crystal, symmetry, method, bulk modulus B [GPa], observed
AgCuIn₄, "I422, no. 97", PET-OMAD-S (machine-learned potential), 66, -
ordered PbSe₀.₇₅S₀.₂₅, "Pm3̄m, no. 221", PBE, 48, -
Co₄Ni₃PtB₄, "Amm2, no. 38", PET-OMat-S (machine-learned potential), 249, -
TaV₃O₈, "C2/m, no. 12", CHGNet 0.3.0 (machine-learned potential), 199, -
TiSn₂Si₃O₁₂, "P2, no. 3", rigid-ion Morse (force field), 13, -
Mg₃ICl₅, "P31m, no. 157", PET-OMAD-S+D3(BJ) (machine-learned potential), 22, -
Cd₃Hg₂SeTe₄, "I4̄m2, no. 119", PBE, 36, -
B2 MgAg, -, PBEsol, 73, "bulk modulus = 66.2 GPa (single crystal, 250 K, adiabatic)"
PbSiGe6, Amm2, GFN1-xTB (tight binding), 58, -
ordered Mg₀.₇₅Cd₀.₂₅O, "P4̄3m, no. 215", MACE-MPA-0 (machine-learned potential), 94, -
MgCd₂ZnS₄, "P3m1, no. 156", PET-OMAD-S (machine-learned potential), 62, -
PtPdSi₂, "Pmn2₁, no. 31", MACE-MPA-0 (machine-learned potential), 165, -